First-principles data

| Crystal | Space group | measured | Functional | High-frequency dielectric constant ε$_{∞}$ (r2SCAN) |
|---|---|---|---|---|
| rock-salt MgS | Fm-3m | electronic permittivity = 5.11 (rock-salt) | r2SCAN meta-GGA | 4.90 |
| InAl$_{2}$Sb$_{3}$ | Cmc2$_{1}$ | - | r2SCAN meta-GGA | 11.08 |
| defect chalcopyrite CdAl2Se4 | I-4 | - | r2SCAN meta-GGA | 5.52 |
| MgAl$_{2}$Si$_{2}$O$_{8}$ | Cmce | - | r2SCAN meta-GGA | 2.94 |
| Ba$_{9}$Zr$_{8}$TeO$_{27}$ | Cm | - | r2SCAN meta-GGA | 4.60 |
| HgCd3In8Se16 | P-42m | - | r2SCAN meta-GGA | 6.91 |
| praseodymium scandate | Pnma | - | r2SCAN meta-GGA | 4.56 |
| Al$_{2}$TeO$_{6}$ | P$\bar{3}$1m | - | r2SCAN meta-GGA | 3.74 |
| Th$_{3}$Ni$_{3}$Sb$_{4}$ | I$\bar{4}$3d | - | r2SCAN meta-GGA | 23.41 |
| Ba7Sr6Hg(O2)14 | P-1 | - | r2SCAN meta-GGA | 3.38 |
| ZnNiF$_{6}$ | R$\bar{3}$ | - | r2SCAN meta-GGA | 4.19 |
| RaSmCdPSe$_{2}$ | Cmcm | - | r2SCAN meta-GGA | 7.23 |
| Ba$_{16}$TiOsW$_{6}$O$_{40}$ | P1 | - | r2SCAN meta-GGA | 4.33 |
| Ba$_{8}$O(O$_{2}$)$_{7}$ | C2/m | - | r2SCAN meta-GGA | 3.43 |
| cristobalite-type boron phosphate | - | electronic permittivity = 2.7 (tetragonal I-4, single crystal, in the basal plane, 300 K, FTIR reflectivity) | r2SCAN meta-GGA | 2.56 |
| cubic dicalcium silicide | - | - | r2SCAN meta-GGA | 9.70 |
| Hf$_{2}$GeAsS$_{4}$ | P$\bar{3}$m1 | - | r2SCAN meta-GGA | 6.84 |
| tetragonal zirconia | - | electronic permittivity = 4.9 (tetragonal, average over directions) | r2SCAN meta-GGA | 5.07 |
| rubidium metatitanate | C2/m | - | r2SCAN meta-GGA | 2.76 |
| Li$_{3}$Ba$_{5}$Ag$_{2}$Te$_{5}$F$_{5}$ | P$\bar{4}$ | - | r2SCAN meta-GGA | 4.87 |
| K2Ba5Mg3H18 | R-3m | - | r2SCAN meta-GGA | 3.90 |
| Al$_{3}$O$_{4}$(OH) | P$\bar{1}$ | - | r2SCAN meta-GGA | 3.00 |
| AgInSnSe$_{2}$S$_{2}$ | Imma | - | r2SCAN meta-GGA | 8.47 |
| Na3SbO4 | P2/c | - | r2SCAN meta-GGA | 3.01 |